Within DFT-HSE06, tetragonal germanium (Ge) (space group P4₃2₁2, tetragonal) ([110], [001] shear strain component = +1.12%) is found to have a calculated minimum vertical band gap of 0.959 eV, a strain energy per atom of 0.455 meV/atom and a τ_shear of 0.627 GPa.

Within B1WC, trigonal Al1 Ga1 In1 N3 (space group P3m1, trigonal) (ε_biax = -3% in the (112̄0) plane, all other strains zero) is found to have a calculated minimum vertical band gap of 2.118 eV.

Within HSEsol, orthorhombic Cd2 In2 S8 Zn3 (space group F222, orthorhombic) (-2.4% equibiaxial strain in (001)) is found to have a calculated minimum vertical band gap of 2.303 eV, a strain energy per atom of 6.108 meV/atom and a mean biaxial stress (tension positive) of -1.862 GPa.

rhombohedral strontium zinc oxide (SrZnO₂) (space group R3̄m, rhombohedral) was studied in DFT-HSE06, where its calculated minimum vertical band gap equals 4.500 eV. Measurements on SrZnO2 (Pnma) find a band gap of 3.95 eV (nanostructure, optical absorption edge).

rhombohedral Cl1 Ga1 S1 (space group R3m, rhombohedral) (in the AlSCl lattice) was studied in vdW-DF-cx, where its calculated minimum vertical band gap equals 2.532 eV.

Within B1WC, monoclinic Al1 Ga3 N2 P2 (space group Cm, monoclinic) (ε_[010] = -0.75%, uniaxial) is found to have a calculated minimum vertical band gap of 1.015 eV.

tetragonal yttrium oxytelluride (Y₂O₂Te) (space group I4/mmm, tetragonal) (+1.6% equibiaxial strain in (110)) was studied in DFT-PBEsol, where its calculated minimum vertical band gap equals 2.109 eV.

Within HSE12, monoclinic potassium hydrosulfide (KHS) (space group P2₁/m, monoclinic) is found to have a calculated minimum vertical band gap of 4.744 eV.